DFT results

* gamma-In2S3 (space group P-3m1), -2% biaxial strain in the (0001) plane: PBE+D3(BJ) theoretical direct band gap 1.070 eV; vs observed: unstrained In2S3 (β, tetragonal, spinel type, I41/amd): smallest direct gap = 2.03 eV
* orthorhombic BiSbSe3 (space group Pnma): PBE+D3(BJ) maximum first-shell Sb–neighbour separation r_max 3.048 Å
* In2SeS, two-dimensional (2D) nanosheet: r2SCAN (remark: doubtful) valence band maximum below the vacuum level 6.5 eV
* elpasolite AgCs2SbCl6, +2% biaxial strain in the (110) plane, other dimensions held: r2SCAN theoretical direct band gap 2.637 eV
* rhombohedral SnSi7 (space group R3), at 3 GPa: GFN1-xTB (tight binding) frequency of the lowest Γ-point optical mode (negative values denote imaginary frequencies) 60.30 cm^-1
* hexagonal delafossite CuScO2, -2.4% biaxial strain in the (10-10) plane: r2SCAN frequency of the lowest Γ-point optical mode (negative values denote imaginary frequencies) 32.34 cm^-1
* orthorhombic GaInSeTe (space group Ima2), +1.5% biaxial strain in the (001) plane: PBE maximum first-shell Te–neighbour separation r_max 2.684 Å, (001) out-of-plane strain -1.224 %
* cubic Mn (space group Im-3m): r2SCAN (remark: not the ground state) maximum local spin moment 1.122 μB; vs observed: Mn (γ): ordered moment = 2.3 μB (for Mn, antiferromagnetic state)
* trigonal ReSnS2Se2 (space group P3m1): rev-vdW-DF2 formation energy -0.1 eV atom⁻¹
* monoclinic SnZn2SiN4 (space group Pc): MACE-MPA-0 (machine-learned potential) G_VRH 76.01 GPa, polycrystalline Young's modulus (Hill) 195.7 GPa, Poisson's ratio ν_H in the Hill approximation 0.287, polycrystalline longitudinal elastic wave velocity v_l 6.714 km s⁻¹, S-wave velocity of the polycrystalline material 3.669 km s⁻¹, elastic Debye temperature θ_D 528.2 K
* orthorhombic AlGaAs2 (space group Pmn21): PBE formation energy -0.4 eV atom⁻¹
* tetragonal PbLi2GeS4 (space group I-4): PBE+D3(BJ) CBM effective mass 0.91 mₑ
* tetragonal CdMnO2 (space group P4/mmm): LDA (remark: not the ground state) magnetization M 1.2 μ_B/atom
* tetragonal TiZrHf2Se8 (space group I-42m): SevenNet-0 (machine-learned potential) formation energy -1.1 eV atom⁻¹
* Bi3AsSe6, two-dimensional (2D) nanosheet: r2SCAN (remark: doubtful) valence band maximum below the vacuum level 6.1 eV
* C15 W2Hf: PBE mean atomic volume 18 Å³ per atom; vs observed: volume = 18.08 Å³/atom (diffraction)